Calculated properties

AlGaPAs (space group R3m), -3% [0001] uniaxial strain, lateral dimensions fixed
functional: GFN1-xTB (tight binding)
lowest optical phonon at the zone centre (negative if imaginary): 53.81 cm⁻¹

YHf2N3 (yttrium hafnium nitride) (space group P-3m1), uniaxially strained by -1% along [0001]
functional: DFT (PBEsol)
lowest optical phonon at the zone centre (negative if imaginary): 105.7 cm⁻¹

Pt9MgAl2 (space group P-3m1)
functional: DFT (r2SCAN)
lowest optical phonon at the zone centre (negative if imaginary): 32.18 cm⁻¹

Cs3Rb2CuSb2 (space group R-3m)
functional: DFT (r2SCAN)
lowest optical phonon at the zone centre (negative if imaginary): 32.44 cm⁻¹
mean electronic relative permittivity: 6.066
long-wavelength refractive index (mean over directions): 2.463

ordered Cd0.5Hg0.5S (space group R3m)
functional: hybrid DFT (HSE06)
lowest optical phonon at the zone centre (negative if imaginary): 24.97 cm⁻¹

CoSn4 intermetallic (space group Ccce), in the unit cell of AuSn4
functional: MACE-MPA-0 (machine-learned potential)
lowest optical phonon at the zone centre (negative if imaginary): 23.99 cm⁻¹

KMnS2 (potassium manganese sulfide) (space group I-4m2)
functional: PET-OMat-S (machine-learned potential)
remark: not the ground state
lowest optical phonon at the zone centre (negative if imaginary): 95.55 cm⁻¹

HfRuRhGa (space group F-43m), +4.5% biaxial strain in the (001) plane
functional: N12
lowest optical phonon at the zone centre (negative if imaginary): 137.3 cm⁻¹

high-temperature tetragonal NbPO5
functional: DFT (PBEsol)
lowest optical phonon at the zone centre (negative if imaginary): 30.36 cm⁻¹

wolframite-type WMgO4
functional: DFT (r2SCAN)
lowest optical phonon at the zone centre (negative if imaginary): 97.70 cm⁻¹
mean electronic relative permittivity: 4.101
long-wavelength refractive index (mean over directions): 2.025
lab value: refractive index 2.2027 (at 633 nm, greatest principal value, prism coupler)

HfZrNiS4 (hafnium zirconium nickel sulfide) (space group Cm)
functional: PET-OMat-S+D3(BJ) (machine-learned potential)
lowest optical phonon at the zone centre (negative if imaginary): 97.02 cm⁻¹

Re5Ga intermetallic (space group Cmmm), in the unit cell of Mn5Ga
functional: DFT (PBEsol)
lowest optical phonon at the zone centre (negative if imaginary): 115.2 cm⁻¹